First-principles data

hafnium zirconium oxide (Hf2ZrO6) [#164], at 10 GPa; HSE06@PBE; computed direct gap Eg,dir 5.747 eV
ScAlN2 [P4/mmm]; rSCAN; computed direct gap Eg,dir 1.128 eV
Li4TaBiV2O12 [R3], +2.4% biaxial strain in the (0001) plane, other dimensions held; r2SCANh; computed direct gap Eg,dir 2.628 eV
yttrium lutetium tantalum oxide (YLuTa2O8) [#5]; HSE06@PBE; computed direct gap Eg,dir 6.166 eV
cesium zinc bromide (CsZnBr3) [#194]; HSE06@PBE; computed direct gap Eg,dir 4.562 eV
ZrI4 (zirconium(IV) iodide) [#13], [100] axis strained uniaxially by -1.2%; PBE+D3(BJ); computed direct gap Eg,dir 1.792 eV
GeTiO3 [#38]; GW (G0W0 from PBEsol); computed direct gap Eg,dir 4.002 eV
gallium aluminum oxide (GaAlO3) [#8], (001) biaxial strain, ε = -0.5%; HSE06@PBE; computed direct gap Eg,dir 4.937 eV; vs experiment: GaAlO3 (alloy, R-3c): band gap 6.45 eV (film, XPS energy-loss onset)